Calculated properties

PaPt2Al [P63/mmc] | DFT (r2SCAN) | spectral width of the hyperbolic region: 0.00 eV | CIELAB chroma: 7 | perceptual lightness L*: 72.1 | a* value: 2 | b* component in CIE L*a*b* color space: 6 | minimum plasma energy over polarizations: 3.30 eV
NaOCN [R3m] | DFT (r2SCAN) | enthalpy of formation: -1.05 eV/atom; vs experiment: formation enthalpy = -405 kJ/mol (298.15 K, critically evaluated thermochemical data)
CaO3 [Aea2] | Boltzmann equation in r²SCAN | ratio of coherence conductivity κ_c to total lattice thermal conductivity κ_L at room temperature (BTE with the r2SCAN functional): 13.38 % | r2SCAN anisotropy ratio (max/min) of the lattice thermal conductivity κ_L at room temperature: 1.14 | lattice thermal conductivity along the least conductive direction at room temperature (r2SCAN): 2.76 W/m-K | average frequency-normalised phonon broadening at room temperature at the r2SCAN level: 5.7 % | average κ_L at room temperature (BTE, r2SCAN): 3.00 W/m-K
tetragonal CuN₃ [I4₁/amd] | the Bethe-Salpeter equation for an X-ray absorption spectrum (on r²SCAN's bands) (remark: at one of N's 2 sites) | BSE absorption cross-section at the first N K-edge peak: 5.28 Mb
rhombohedral SnSb₂Te₄ [R3̄m] | HSE06+D3 | calculated minimum direct energy gap: 0.22 eV | crystallographic density D_x: 6.81 g/cc | E_compound − E_competing phases: -1 meV per atom; vs experiment: density = 6.493 g/cm³ (trigonal, calculated from lattice parameters)
triclinic Ca₂MgAl₂Si₃O₁₂ [P1̄] | DFT (r2SCAN) | r2SCAN-BTE phonon thermal conductivity at room temperature, maximised over all directions: 7.29 W/m-K
Mn5O8 [C2/m] | DFT (r2SCAN) | crystallographic density D_x: 5.00 g/cc | E_compound − E_competing phases: -9 meV per atom | cohesive energy: 5.06 eV/atom; vs experiment: density = 4.85 g/cm³ (monoclinic, 293 K)
Y2MgAg3 [P-3m1] | DFT (r2SCAN) | crystallographic density D_x: 6.58 g/cc | E_compound − E_competing phases: 13 meV per atom | cohesive energy: 3.38 eV/atom | N(E_F): 0.62 per eV per atom